Calculated properties

r²SCAN gives Ti₈ON₃ (C2/m) a volume of 12.3 Å³/atom. r²SCAN predicts that the W-Ni-Rh-Ir compound WNiRhIr (I-4m2) has a volume of 13.5 Å³/atom. r²SCAN+U gives CdCo₄O₈ (cadmium cobalt oxide) (C2/m) a volume of 11.3 Å³/atom. r²SCAN+rVV10 predicts that CaSb (calcium antimonide) (P-62m) has a volume of 32.1 Å³/atom. r²SCAN+rVV10 gives SrIn₂Te₂Se₂ (Cccm) a volume of 32.6 Å³/atom. r²SCAN+rVV10 gives BaAl₂Se₄ (barium aluminum selenide) (P4/nbm) a volume of 28.5 Å³/atom. r²SCAN+U predicts that CuCo5O8 (R-3m) has a volume of 9.6 Å³/atom. r²SCAN predicts that NaPb₂IO₆ (P2₁/c) has a volume of 14.1 Å³/atom. r²SCAN gives LiCe3Pu3S8 (R-3m) a volume of 24.5 Å³/atom. r²SCAN gives the Ta-Nb-W compound Ta₃NbW₂ (P4/mmm) a volume of 17.2 Å³/atom. r²SCAN+rVV10 gives NaHgPaCl₆ (sodium mercury protactinium chloride) (P-31c) a volume of 36.5 Å³/atom. r²SCAN gives the Ti-Ta-Rh compound Ti₂TaRh₃ (P2/m) a volume of 15.0 Å³/atom. r²SCAN predicts that the Ca-Pt-Zn compound CaPt₂Zn₅ (Immm) has a volume of 17.6 Å³/atom. r²SCAN gives LiCdSbF₆ (P312) a volume of 13.7 Å³/atom. r²SCAN gives the Ta-Fe-Co-Al compound TaFeCoAl (F-43m) a volume of 13.0 Å³/atom. r²SCAN+U gives Na₂BaWF₈ (sodium barium tungsten fluoride) (P-1) a volume of 15.9 Å³/atom. r²SCAN+rVV10 predicts that Cs3Ca2Br4Cl3 (Immm) has a volume of 36.0 Å³/atom. r²SCAN gives Ta4AuC2P (P-6m2) a volume of 14.1 Å³/atom. r²SCAN+rVV10 predicts that C₂₇H₂₇NO₄ (P1) has a volume of 8.7 Å³/atom. r²SCAN+rVV10 predicts that FrLuZnTe3 (Cmcm) has a volume of 35.5 Å³/atom. r²SCAN gives Ca₄PdN (calcium palladium nitride) (C2/c) a volume of 25.3 Å³/atom. r²SCAN+rVV10 gives C6H9BBr3P (P21/c) a volume of 13.6 Å³/atom. Experimentally, it has a volume of 14.34 Å³/atom (143 K, diffraction). r²SCAN gives Rb₂PbW₃O₁₂ (rubidium lead tungsten oxide) (R-3m) a volume of 15.8 Å³/atom. r²SCAN gives Y₄Pd₃Ge (yttrium palladium germanide) (Pmm2) a volume of 22.7 Å³/atom. r²SCAN gives the Ti-Mo compound TiMo₅ (C2/m) a volume of 15.6 Å³/atom. r²SCAN predicts that Ba6Pt3Ag (P21/m) has a volume of 38.4 Å³/atom. r²SCAN predicts that the Ca-Au-Zn compound CaAu₂Zn₃ (C2/m) has a volume of 19.5 Å³/atom. r²SCAN predicts that La₄NS₃ (I4/mmm) has a volume of 24.0 Å³/atom. r²SCAN+rVV10 gives Cs₂KScSb₂ (cesium potassium scandium antimonide) (Ibam) a volume of 42.2 Å³/atom. r²SCAN+U predicts that cobalt sulphate (I-4) has a volume of 15.3 Å³/atom. Measurements on CoSO4 (Pnma) find a volume of 11.45 Å³/atom (diffraction). r²SCAN predicts that Co₂Si₃P (P-4m2) has a volume of 12.4 Å³/atom. r²SCAN gives K₃RuO₅ (potassium ruthenium oxide) (P3₁21) a volume of 17.1 Å³/atom.